DFT results

| formula | space group | experimental value | functional | remark | result |
|---|---|---|---|---|---|
| Pb6SSe5 | C2/m | - | PET-OMat-S (machine-learned potential) | - | average volume per atom 29.5 Å^3/atom |
| tetragonal Cs$_{2}$Mg$_{2}$PAs | P4mm, no. 99 | - | PET-MAD-S 1.6 (machine-learned potential) | without LO-TO splitting | highest phonon wavenumber at q = 0 (without LO–TO splitting) 306 cm-1 |
| hexagonal Ti$_{2}$CuC | P6$_{3}$/mmc, no. 194 | - | DFT-PBEsol | without LO-TO splitting | highest phonon wavenumber at q = 0 (without LO–TO splitting) 637 cm-1 |
| monoclinic CdSbI | P2$_{1}$/m, no. 11 | - | HSE06+D3(BJ) | - | calculated minimum direct band gap 0.803 eV; hole effective mass (harmonic mean over directions) 0.255 m_0 |
| tetragonal KHg$_{2}$GaSe$_{4}$ | I$\bar{4}$, no. 82 | - | DFT-PBEsol | - | formation energy from the elements -0.45 eV atom⁻¹ |
| tetragonal ZnSe | I4/m, no. 87 | ZnSe (F-43m): volume 22.55 Å³/atom (diffraction) | HSE12 | - | average volume per atom 27.4 Å^3/atom |
| monoclinic K$_{2}$Li$_{3}$I$_{5}$ | C2/m, no. 12 | - | r²SCAN+D3(BJ) | - | formation energy from the elements -1.70 eV atom⁻¹ |
| tetragonal IrGe$_{2}$ | I4/mcm, no. 140 | - | DFT-PBEsol | - | softest optical mode frequency at q = 0 (negative if unstable) 76.05 cm-1 |